Simulation summary

RPBE run on orthorhombic SnSiO4 in No. 65, (010)-plane biaxial strain: -1.2% finished: total energy per atom referenced to zero strain = 6.298 meV per atom, mean in-plane stress (negative in compression) = -8.239 GPa
PET-OMat-S+D3(BJ) (machine-learned potential) run on trigonal In3GaSe4 (indium gallium selenide) in No. 156 finished: lowest optical phonon frequency at Γ (imaginary shown as negative) = 19.21 cm-1
DFT (PBEsol) run on tetragonal SnAl2HfO6 (tin aluminum hafnium oxide) in No. 123 (remark: doubtful) finished: hole conductivity effective mass (directional harmonic mean) = 0.366 m_0
DFT (PBEsol) run on orthorhombic Mg3ZnO4 (magnesium zinc oxide) in No. 65 (remark: doubtful: it includes the strain energy of another functional's geometry) finished: E − E(P3m1) = -76.41 meV per atom
DFT (PBEsol) run on CoBrCl, ultrathin sheet, under an in-plane biaxial strain of +1.5% (remark: without LO-TO splitting) finished: highest Γ-point phonon frequency = 240 cm-1
DFT (PBEsol) run on GaAlO3 in Cm, +3% biaxial strain in the (100) plane, other dimensions held finished: hole conductivity effective mass (directional harmonic mean) = 3.903 m_0, total energy per atom referenced to zero strain = 21.79 meV per atom, mean in-plane stress (negative in compression) = 11.32 GPa
DFT (r2SCAN) run on tetragonal GdBiV2O8 (gadolinium bismuth vanadium oxide) in No. 119 finished: magnetic moment = 0.58 Bohr magnetons per atom
HSE06@PBE run on InGaSe2 (indium gallium selenide), ultrathin sheet finished: calculated direct band gap = 2.526 eV
PBEsol+D3(BJ) run on tetragonal Cd2TeSe in No. 115, (001)-plane biaxial strain: -1.5% finished: volume per atom = 30.1 A^3/atom
MACE-MPA-0 (machine-learned potential) run on cubic PbHfO3 in Pm-3m finished: G_Hill = 86.55 GPa, VRH Young's modulus = 222.4 GPa, C11 = 318.5 GPa, C12 = 99.32 GPa, C44 = 73.87 GPa
RPBE run on hexagonal InAlP2 (indium aluminum phosphide) in No. 187 finished: calculated band gap = 0.00 eV; vs experimental value: In0.5Al0.5P (zincblende random alloy, F-43m): smallest direct gap = 2.6 eV (film, low-temperature optical absorption)
DFT (PBEsol) run on orthorhombic Au4PbSiP4 in No. 38 finished: volume per atom = 19.8 A^3/atom